Simulation summary

CaBeO2 (space group I-42d, no. 122) ((001)-plane biaxial strain: +1.5%) was studied in DFT-PBEsol, where its lowest photon energy hν with α ≥ 10 μm⁻¹ equals 5.567 eV, its reflectance (589 nm) equals 11.03 %, its n at 589 nm equals 1.994, its extinction coefficient k at 589 nm equals 0.000, its n at 193 nm equals 2.570 and its extinction coefficient k at 193 nm equals 0.732. TiHfGe (space group P-62m, no. 189) (+1% [11-20] uniaxial strain) was studied in DFT-r2SCAN, where its electronic density of states near the Fermi level (within about 0.2 eV) equals 0.457 states/eV per atom, its ΔE vs. the undeformed cell equals 1.046 meV/atom and its longitudinal stress in uniaxial tension (+) or compression (−) equals 2.069 GPa. SnPb4Se3Te2 (space group I4mm, no. 107) ((001)-plane biaxial strain: -1%) was studied in AM05, where its theoretical Eg equals 0.44 eV. Within DFT-PBEsol, Mg4N2Se (space group Cmcm, no. 63) is found to have an average volume per atom of 13.9 Å^3/atom. Within DFT-HSE06, Zn2CdMg2Se5 (space group I-4m2, no. 119) (+2.4% [100] uniaxial strain) is found to have an average volume per atom of 25.7 Å^3/atom. Within optPBE-vdW, MgAgZn2Se4 (space group Ama2) is found to have an electronic density of states near the Fermi level (within about 0.4 eV) of 0.399 states/eV per atom. Within MACE-MPA-0 (machine-learned potential), IrCr (space group P4/mmm, no. 123) (lattice fixed to that of VIr) is found to have a bulk modulus of 186 GPa. AgSn2Sb (space group R-3m) (-1.5% biaxial strain in the (0001) plane) was studied in DFT (LDA), where its electronic density of states near the Fermi level (within about 0.2 eV) equals 0.434 states/eV per atom, its mean Fermi speed equals 9.412 10⁵ m/s, its ΔE vs. the undeformed cell equals 1.537 meV/atom and its direction-averaged in-plane stress σip (positive for tension) equals -0.606 GPa. NiAs-type AlAs (space group P63/mmc) (-2% uniaxial strain along [0001]) was studied in GFN1-xTB (tight binding) (remark: doubtful: it relaxed to a cell whose proportions differ from the given one's by over 8%), where its average volume per atom equals 16.6 Å^3/atom. In experiments on unstrained AlAs (F-43m), the volume is 22.67 Å³/atom (diffraction). Within r2SCAN+D3(BJ), IrAgCuBr6 (space group R3, no. 146) ((0001)-plane biaxial strain: +2.4%) is found to have an electronic density of states near the Fermi level (within about 0.2 eV) of 0.704 states/eV per atom, an electron spin polarization in an energy window around EF of -73.87 %, a maximum spin magnetic moment on a single atom of 0.374 Bohr magnetons, a ΔE vs. the undeformed cell of 7.078 meV/atom and a direction-averaged in-plane stress σip (positive for tension) of 1.846 GPa. Within HSEsol+SOC, GaSb (space group Fm-3m) is found to have an electronic density of states near the Fermi level (within about 0.2 eV) of 0.416 states/eV per atom and a mean Fermi speed of 13.07 10⁵ m/s. BaSb2O6 (space group C2/c) was studied in DFT-r2SCAN, where its average volume per atom equals 15.4 Å^3/atom. In experiments on BaSb2O6 (P-31m), the volume is 15.59 Å³/atom (294 K, diffraction).